r2SCAN meta-GGA run on MoTa2Si6 (C222) finished: cell volume per atom = 14.0 Å³ per atom
r2SCAN meta-GGA run on Ta5As4Se (P-6m2) finished: cell volume per atom = 17.4 Å³ per atom
r2SCAN+rVV10 run on thallium hexafluorophosphate (Pa-3) finished: cell volume per atom = 14.2 Å³ per atom; vs lab value: volume 15.64 Å³/atom (diffraction)
r2SCAN meta-GGA run on Al2BC (R3m), treated as non-magnetic finished: cell volume per atom = 10.8 Å³ per atom
r2SCAN meta-GGA run on molybdenum monocarbide (Pm-3m) finished: cell volume per atom = 12.3 Å³ per atom
HSE06+D3 run on ReWNbS6 (P1) finished: cell volume per atom = 16.9 Å³ per atom
r2SCAN+rVV10 run on In2SeS (P2_12_12_1) finished: cell volume per atom = 25.4 Å³ per atom
HSE06 hybrid DFT run on In2Ca2O5 (Cmcm) finished: cell volume per atom = 13.0 Å³ per atom
r2SCAN meta-GGA run on NbTa2B2 (Cmmm) finished: cell volume per atom = 12.7 Å³ per atom
HSE06 hybrid DFT run on silicon carbide (P3m1) finished: cell volume per atom = 10.4 Å³ per atom; vs lab value: SiC (R3m): volume 10.36 Å³/atom (diffraction)
r2SCAN+U run on tungsten(VI) oxide (Pbcn) finished: cell volume per atom = 13.5 Å³ per atom; vs lab value: WO3 (P21/c): volume 13.22 Å³/atom (diffraction)
r2SCAN+U run on Cu4AgNa3O8 (C2/m) finished: cell volume per atom = 11.5 Å³ per atom